First-principles data

According to r²SCAN+SOC, trigonal HfMo2SiC4 (space group P3m1, trigonal) has a mean atomic volume of 12.9 Å³ per atom.
According to vdW-DF3-opt1, GeS2 (space group I41/amd) has a mean atomic volume of 20.6 Å³ per atom. When GeS2 (I-42d) is measured, the volume is 22.88 Å³/atom (diffraction).
At the DFT (PBEsol) level, rhombohedral Ta2RuAl3 (space group R-3m, rhombohedral) (remark: without LO-TO splitting) shows a highest-frequency Γ mode without LO–TO splitting of 544 cm^-1.
According to PET-OMAD-S (machine-learned potential), hexagonal MgZnSn (space group P63/mmc, hexagonal) (remark: without LO-TO splitting) has a highest-frequency Γ mode without LO–TO splitting of 274 cm^-1.